First-principles data

formula	space group	system	functional	remark	result	expt.
wurtzite AlN	-	at p = 3 GPa	vdW-DF-C09	-	computed bandgap energy 4.33 eV	AlN (P63mc) at ambient pressure: band gap 6.28 eV
RuCo₂PtSi₈	Pmmm, #47	at p = 12 GPa	DFT (PBEsol)	-	lattice constant a 3.701 Å; b lattice parameter 5.715 Å; c 7.393 Å; mass density 6.783 g/cm³; average nearest-neighbor distance 2.279 Å; mean bond length between the Pt site and its 8 nearest neighbours 2.446 Å	-
ZrTaNbVC₄	R3m, #160	-	DFT (PBEsol)	-	DOS at the Fermi level 0.423 states/eV per atom; shear modulus (VRH average) 204.6 GPa; VRH Young's modulus 500.0 GPa; elastic stiffness coefficient c11 560.7 GPa; elastic stiffness coefficient c12 153.8 GPa; elastic stiffness coefficient c13 185.8 GPa	-
TiO₂	P3₂21, #154	-	hybrid DFT (HSE06)	-	computed bandgap energy 4.91 eV	TiO2 (phase not stated): band gap 3.03 eV (300 K)
Si₆GeC₅	P31m, #157	under uniaxial strain of +3% in the [11-20] direction, other dimensions fixed	DFT (PBE)	-	electron effective mass 0.32 m_0	-
Pt₃GeSe₄	-	2D slab	DFT (PBE)	doubtful	VBM depth below vacuum 5.48 eV	-
body-centered cubic Mo	-	uniaxial strain ε = +2.4% along [111]	SCAN	-	average volume per atom 15.7 Å3/atom	unstrained Mo (Im-3m): volume 15.59 Å³/atom (diffraction)
InScSi₂O₇	C2, #5	-	SevenNet-l3i5 (machine-learned potential)	-	bulk modulus B 153 GPa	-